We ran DFT (PBEsol) on Rh6FeIr [P-3m1, No. 164] and found that its E_form is -0.01 eV per atom.
We ran r2SCAN+D3(BJ) on C8H24In2N2 [P21/c, No. 14] (remark: doubtful: two programs disagree under rVV10) and found that its volume per atom is 9.5 Å³ per atom.
When Nb5Cu3 [P4/mmm, No. 123] is calculated with DFT (PBEsol), the volume per atom is 15.3 Å³ per atom.
When ZrW2S4Se2 [P-3m1, No. 164] is calculated with rev-vdW-DF2, the E_form is -0.83 eV per atom.
When Sc2BiSbS6 [Cm, No. 8] is calculated with HSE06+D3(BJ) (remark: doubtful: it includes the strain energy of another functional's geometry), the E_form is -1.32 eV per atom.
We ran HSE06 hybrid DFT on WPd6Au2 [C2/m, No. 12] and found that its E_form is -0.06 eV per atom.
When LiVPtCd [F-43m] is calculated with optB88-vdW (remark: doubtful: the gap is so narrow that the bands may be inverted), the reciprocal of the direction-averaged inverse hole effective mass is 0.200 m_e.
We ran PBEsol+D3(BJ) on SrAs2Se3S [P1, No. 1] (ordered P1 structure with 36% unlike-atom pairs) (remark: doubtful: it includes the strain energy of another functional's geometry) and found that its relative energy taking the P1 atomic ordering with 54% unlike-species pairs as zero is 18.83 meV per atom.
When gallium(II) sulfide [R-3m, No. 166] (at 1 GPa) is calculated with MACE-MPA-0+D3(BJ) (machine-learned potential), the volume per atom is 21.4 Å³ per atom. Experimentally, GaS (P63/mmc) at ambient pressure has a volume of 21.57 Å³/atom (diffraction).
When Y2ZnSnO6 [C2/m, No. 12] is calculated with HSE06 hybrid DFT, the calculated bandgap is 4.26 eV.
We ran PET-OMat-S (machine-learned potential) on CuCr2S4 [C2/m] (remark: not the ground state) and found that its total-energy difference E − E_I41/amd is 90.70 meV per atom.
When PdCr2Te4 [C2/m, No. 12] is calculated with r2SCAN meta-GGA (remark: not the ground state), the E_form is -0.40 eV per atom.
When C8H4N2S2 [P21/c, No. 14] is calculated with HSE06+D3, the volume per atom is 12.1 Å³ per atom. Measurements on it find a volume of 11.69 Å³/atom (153 K, diffraction).
When B2CS [I-42d] is calculated with MS2, the calculated smallest valence-to-conduction band gap at the same k-point is 1.792 eV.
We ran r2SCAN meta-GGA on Mn3Pt12Cu [P4/mmm, No. 123] and found that its B_0 is 232 GPa.
When pre-perovskite lead titanate (under uniaxial strain of -2.4% in the [001] direction) is calculated with DFT (PBEsol), the volume per atom is 14.5 Å³ per atom. As measured, unstrained PbTiO3 (I4/m) has a volume of 14.65 Å³/atom (293 K, diffraction).
When Au8In [I4/mmm, No. 139] (under uniaxial strain of -0.75% in the [110] direction) is calculated with optPBE-vdW (remark: doubtful), the mean density of states in a window of roughly ±0.2 eV centred on E_F is 0.329 states/eV per atom.
We ran SCAN0 on C12H11Cl3CoN6 [P-1, No. 2] (at 1 GPa) and found that its calculated bandgap is 4.73 eV.
We ran DFT (PBEsol) on Eu2H3I [P-3m1, No. 164] and found that its stiffness matrix element C44 is 29.05 GPa, its maximum atom-resolved spin moment is 6.660 μ_B, its ν_VRH is 0.239, its polycrystalline longitudinal sound velocity is 3.356 km/s, its polycrystalline transverse sound velocity is 1.966 km/s and its Debye temperature from elastic constants is 251.7 K.
When RuIrCuZn [F-43m, No. 216] (in the unit cell of FeIrCuZn) is calculated with v2-sregTM (remark: doubtful: the average over energy may be far from the value at the Fermi level itself, and can even change the other way), the mean density of states in a window of roughly ±0.2 eV centred on E_F is 0.824 states/eV per atom.
We ran r2SCAN+D3(BJ) on C8H12N4 [P-1] (at 1 GPa) and found that its calculated bandgap is 3.29 eV.
We ran HSE06 hybrid DFT on Sc5NiAg4 [P4/mmm] and found that its E_form is -0.32 eV per atom.
We ran HSE06+D3 on C9H6FNO3Te [P-1, No. 2] and found that its density is 2.276 g/cm^3, its ⟨d_NN⟩ is 1.285 angstrom, its lattice parameter along the a axis is 6.351 angstrom, its c is 11.45 angstrom and its ⟨d⟩ from the Te site to its 4 NNs is 1.892 angstrom.
When V6NO [R-3, No. 148] is calculated with HSE06 hybrid DFT, the volume per atom is 11.0 Å³ per atom.